cubic BaBiO3 (Fm-3m): theory against experiment

Volume
- calculated, DFT-PBEsol: 16.63 Å³/atom
- calculated, DFT-PBE: 17.66 Å³/atom
- calculated, r2SCAN+rVV10: 16.52 Å³/atom
- calculated, DFT (r2SCAN): 16.7 Å³/atom
- calculated, SevenNet-l3i5 (machine-learned potential): 17.37 Å³/atom
- calculated, r2SCANh: 16.55 Å³/atom
- calculated, MACE-MPA-0 (machine-learned potential): 17.31 Å³/atom
- calculated, revTPSS: 16.87 Å³/atom
- experiment: 16.90 Å³/atom (diffraction)

Lattice constant a
- calculated, DFT (r2SCAN): 8.752 Å
- calculated, DFT-PBEsol: 8.729 Å
- experiment: 8.776 Å (diffraction)